Calculated properties

crystal & space group & case & theory & remark & result & experiment \\
\hline
C1 N2 Ti3 & P2_1/m, monoclinic & -2% biaxial strain in the (001) plane & DFT (PBE) & - & unit cell dimension a 5.137 Å; b-axis length 2.961 Å; cell length c 7.490 Å; density 5.354 g/cc; avg. NN distance rNN 2.105 Å; shortest center-to-vertex distance in the Ti coordination polyhedron 2.098 Å & - \\
niobium arsenide & I4_1md, tetragonal & - & DFT (PBE) & doubtful: the k-mesh, or the interpolation on it, may be too coarse & lowest optical phonon frequency at Γ (imaginary shown as negative) 142.7 1/cm & - \\
ordered PbGe0.6Si0.4 & Cm, monoclinic & - & DFT (PBE) & - & ⟨dNN⟩ (Pb site, 4-fold coordination) 2.811 Å & - \\
bismuth selenide (Bi2Se) & P-3m1, trigonal & -1.2% biaxial strain in the (10-10) plane & DFT (PBEsol) & - & cell length c 23.69 Å; density 9.247 g/cc; avg. NN distance rNN 3.004 Å; shortest center-to-vertex distance in the Se coordination polyhedron 2.922 Å; maximum first-shell bond length around selenium 3.222 Å; strain perpendicular to the (10-10) plane 1.364 % & - \\
vanadium tungsten oxide (VWO5) & Amm2, orthorhombic & on the lattice of SnWO5 & PW91 & - & N(E) within ~0.2 eV of EF 0.206 states/eV per atom; DOS spin polarization near EF 84.93 %; maximum local spin moment 1.057 μB & - \\
Ir-Rh-Co compound IrRhCo2 & R-3m, rhombohedral & +0.75% shear strain between [0001] and [1-100] & DFT (PBEsol) & - & avg. NN distance rNN 2.563 Å; shortest center-to-vertex distance in the Rh coordination polyhedron 2.560 Å; maximum first-shell bond length around rhodium 2.620 Å & - \\
Co1 Ge1 Mn1 Si1 & P2_1, monoclinic & - & MACE-MPA-0 (machine-learned potential) & - & lowest optical phonon frequency at Γ (imaginary shown as negative) 128.8 1/cm & - \\
ordered Ge0.25Si0.75 & Cmcm, orthorhombic & - & DFT (PBEsol) & - & calculated direct gap Eg,dir 0.439 eV & - \\
Lu1 O7 Si2 Y1 & C2, monoclinic & +0.8% biaxial strain in the (001) plane & PET-OMAD-S (machine-learned potential) & - & atomic volume 12.9 Å3/atom & - \\
bismuth iron aluminum oxide (Bi2FeAlO6) & C2/m, monoclinic & at 4 GPa & DFT (PBEsol) & doubtful & magnetic moment 0.25 μB per atom & - \\
boron nitride & - & two-dimensional structure, +2.25% biaxial strain in its plane & DFT (PBEsol) & without LO-TO splitting & top zone-centre optical mode 1239 1/cm & - \\
Mo-Ir-Pt compound Mo6IrPt & Pm-3, cubic & +1.12% shear strain between [110] and [001] & DFT (PBE) & - & N(E) within ~0.2 eV of EF 1.269 states/eV per atom; E_strain 0.320 meV per atom; shear stress σs 0.591 GPa & - \\
indium gallium nitride (InGa2N3) & P6_3mc, hexagonal & -1.5% biaxial strain in the (0001) plane, other dimensions held & DFT (PBE) & - & orientationally averaged effective hole mass (harmonic average) 0.267 m0; E_strain 6.884 meV per atom; mean biaxial stress (tension positive) -5.640 GPa & - \\
ordered ZnTe0.75Se0.25 & Pm-3m, cubic & - & SevenNet-0 (machine-learned potential) & - & vL (polycrystal) 3.517 km s⁻¹; speed of sound (shear waves, polycrystal) 1.765 km s⁻¹; elastic Debye temperature θD 207.9 K & - \\
Mn3Ni3Sn2 & Pm & -2.4% uniaxial strain along [100] & MACE-MPA-0 (machine-learned potential) & - & atomic volume 14.1 Å3/atom & - \\
spinel zinc thiochromite & - & -0.5% uniaxial strain along [001] & DFT (PBE) & doubtful: the gap is so narrow that the bands may be crossed or inverted & calculated bandgap 0.11 eV & - \\
Ge1 O4 Ti1 & Cmmm, orthorhombic & - & GW (G₀W₀@PBE) & - & calculated bandgap 2.63 eV & - \\
lithium gold nitride (LiAu2N) & P4/mmm, tetragonal & - & MACE-MPA-0 (machine-learned potential) & - & enthalpy of formation 0.21 eV/atom & - \\
Cl2 I1 K3 & P-6m2, hexagonal & at 2 GPa & WC & - & effective mass of electrons 0.42 m0 & - \\
PbZnTe2 & P63mc & - & rVV10 & - & orientationally averaged effective hole mass (harmonic average) 0.863 m0; G_Hill 11.66 GPa; E_Hill 31.14 GPa; elastic modulus C11 50.96 GPa; elastic modulus C12 25.61 GPa & - \\
Cu-Sn compound Cu3Sn & P6_3/mmc, hexagonal & -3% biaxial strain in the (0001) plane & PET-OMat-S (machine-learned potential) & - & atomic volume 14.1 Å3/atom & unstrained Cu3Sn (Cmcm): volume = 14.29 Å³/atom (293 K, diffraction) \\
antimony phosphide & - & two-dimensional structure, +4.5% biaxial strain in its plane & revPBE+SOC & doubtful & E_vac − E_VBM 4.38 eV & - \\
Bi1 Sb1 Se1 Te2 & Cm, monoclinic & +1% biaxial strain in the (001) plane & PBE+D3(BJ) & doubtful: the gap is so narrow that the bands may be inverted & orientationally averaged effective hole mass (harmonic average) 0.096 m0 & - \\
tantalum titanium nitride (TaTi2N3) & P-6m2, hexagonal & - & DFT (r2SCAN) & - & N(E) within ~0.2 eV of EF 0.258 states/eV per atom; DOS spin polarization near EF -62.02 %; maximum local spin moment 0.690 μB & - \\
Fe-Co-Ag compound Fe2Co3Ag3 & Pmmm, orthorhombic & - & MACE-MPA-0 (machine-learned potential) & without LO-TO splitting & top zone-centre optical mode 224 1/cm & - \\
lithium silver manganese fluoride (LiAgMn2F6) & P2_1/m, monoclinic & - & PBE+U & - & magnetic moment 0.00 μB per atom & - \\
Ti-Nb-Mo compound Ti2NbMo3 & Cmmm, orthorhombic & +2.4% biaxial strain in the (001) plane, other dimensions held & DFT (PBEsol) & - & N(E) within ~0.2 eV of EF 1.095 states/eV per atom; E_strain 22.24 meV per atom; mean biaxial stress (tension positive) 9.500 GPa & - \\
CoNi3Si8 & R-3m & +0.5% biaxial strain in the (0001) plane & DFT (PBE) & - & atomic volume 13.3 Å3/atom & - \\
ordered AlAs0.5P0.5 & P3m1, trigonal & -1.5% biaxial strain in the (10-10) plane & DFT (PBE) & without LO-TO splitting & top zone-centre optical mode 418 1/cm & - \\
molybdenum mononitride & P6_3/mmc, hexagonal & +4.5% shear strain between [11-20] and [1-100] & MACE-MPA-0 (machine-learned potential) & - & E_strain 12.32 meV per atom; shear stress σs 8.773 GPa & - \\
SbB5N6 & Cm & on the lattice of AlB5N6 & DFT (LDA) & - & effective mass of electrons 0.97 m0 & - \\
Pd4S5F3 & Imm2 & - & DFT (PBE) & - & density 4.450 g/cc; avg. NN distance rNN 2.226 Å; unit cell dimension a 7.079 Å; b-axis length 7.453 Å; cell length c 9.094 Å; mean distance between the Pd site and its first-shell neighbors 2.257 Å & - \\